| Formula | Symmetry | Case | Functional | Remark | Volume [Å³/atom] | expt. |
|---|---|---|---|---|---|---|
| GaAl2As3 | P3m1 | +0.8% biaxial strain in the (11-20) plane | PET-OMat-S (machine-learned potential) | - | 24 | - |
| LaCoAl4Ge2 | #166 | - | optPBE-vdW | - | 20 | - |
| ordered In0.8Al0.2P0.8As0.2 | #44 | - | HSE | - | 25 | - |
| NbMoRuC | #187 | - | HSEsol | - | 13 | - |
| HgP2 | Pna21 | +1.5% uniaxial strain along [001] | PET-OMat-S (machine-learned potential) | - | 24 | - |
| chalcopyrite copper gallium sulfide | - | - | r²SCAN | - | 19 | volume = 18.75 Å³/atom (diffraction) |
| LiMoOsIn | #216 | - | DFT-LDA | - | 15 | - |
| Na2YAuI5Br | P1 | - | r²SCAN | - | 38 | - |
| CoNiCuSn2 | #156 | - | r²SCAN | - | 16 | - |
| WPd3 | #139 | -1% axial strain in the [110] direction | GGA-PBEsol | - | 14 | - |
| Ge3Si7 | Imm2 | +0.5% uniaxial strain along [010] | r²SCAN | - | 21 | - |
| TiMo2Ir | #216 | - | MS1 | - | 15 | - |
| Ba2CdB2O6 | C2/m | - | BEEF-vdW | - | 14 | - |
| FeIr7 | #225 | external pressure of 10 GPa | r²SCAN | not the ground state | 14 | - |
| Nb3S2 | #139 | - | HSE06+D3(BJ) | doubtful: this method may have relaxed the cell to another structure than the given one | 15 | - |
| CdInGaSe2Te2 | C2 | - | r²SCAN | - | 31 | - |